Within WC, AlF3 (aluminum trifluoride) in Pm-3m (+2% biaxial strain in the (001) plane) is found to have a mean electron mass of 0.58 electron masses.
In experiments on BaTiO3 (P4mm), the smallest direct gap is 3.05 eV (298 K, optical absorption). Within PBEsol0, rhombohedral barium titanium oxide in R3m is found to have a calculated smallest direct gap of 5.237 eV.
Within DFT (r2SCAN), W2Si3C5 in I-4m2 (-1% biaxial strain in the (001) plane) is found to have a strain normal to the (001) plane of 0.891 %.
NaLiNb2Se6 in R32 (at 6 GPa) was studied in DFT (PBE), where its volume equals 21.7 Å³ per atom.
BaPbZr2O6 in P4/mmm (+3% uniaxial strain along [110], other dimensions held) was studied in DFT (PBEsol) (remark: doubtful), where its hole mass (harmonic mean over directions) equals 1.536 m_e.
In experiments on MgTe (P63mc), the volume is 33.00 Å³/atom (diffraction). rock-salt magnesium telluride was studied in DFT (PBE), where its volume equals 26.7 Å³ per atom.
PtGeSb2Te5 in P3m1 was studied in rev-vdW-DF2, where its density of states within about 0.2 eV of the Fermi level equals 0.633 states/eV per atom.
Within PBE+D3, Ba2CaAs2 in Cmc21 (+3.6% biaxial strain in the (001) plane, other dimensions held) (remark: doubtful: it includes the strain energy of another functional's geometry) is found to have an energy relative to the unstrained cell of 7.590 meV/atom.
Within DFT (PBE), Si5C3Ge2 in Imm2 is found to have a volume of 13.7 Å³ per atom.
Within DFT (PBE), Ti5Al2C3 MAX phase (-1% biaxial strain in the (0001) plane) is found to have a calculated band gap of 0.00 eV.
Within rev-vdW-DF2, WVSeTe3 in P3m1 (+2.4% biaxial strain in the (0001) plane) is found to have a net moment of 0.15 μB per atom.
Within vdW-DF-C09, MnPdNi6 in P4/mmm is found to have a density of states within about 0.2 eV of the Fermi level of 1.486 states/eV per atom, a spin polarisation near the Fermi level of -27.24 % and a largest spin moment on one atom of 2.963 μB.